DFT-LDA gives TcRu<sub>2</sub>RhB<sub>6</sub> (No. 156) an absorption length at 30.4 nm (TDDFT) of 20.5 nm, an absorption length at 58.4 nm (TDDFT) of 5.2 nm, a reflectivity at 30.4 nm (TDDFT) of 1.14 % and a reflectivity at 58.4 nm (TDDFT) of 35.5 %.
r2SCAN+U gives Mn2O3 (C2/c) a largest atomic magnetic moment of 3.29 Bohr magnetons, a μ_0M_s of 0.00 T and an energetic preference for ferromagnetism over the lowest-lying alternative ordering of -14.7 meV per magnetic atom. As measured, Mn2O3 (Pbca) has an ordered moment of 3.5 μB (for Mn, 2 K, neutron powder diffraction).
HSE06, on the structure from r2SCAN predicts that Pt(CN)<sub>2</sub> (No. 8) has an ion-clamped dielectric constant from the HSE06 hybrid functional of 3.26.
r2SCAN+rVV10 gives lithium fluorosulfate (No. 12) a net magnetization of 0.00 μB per atom.
r2SCAN+rVV10 predicts that Ba2GeS (Pnma) has an energy relative to competing phases of 66 meV/atom and a density of states at the Fermi level of 0.08 per eV per atom.
DFT-LDA gives Ca2PtPb (P4/mmm) an average volume per atom of 23.4 Å^3/atom.
r2SCAN meta-GGA predicts that Ba<sub>2</sub>Cu<sub>3</sub>Ag (No. 164) has an enthalpy of formation of -0.04 eV atom⁻¹.
linear response in PBEsol predicts that Ba2ZnGeSi2 (Imm2) has an electron-phonon coupling constant λ of 0.58.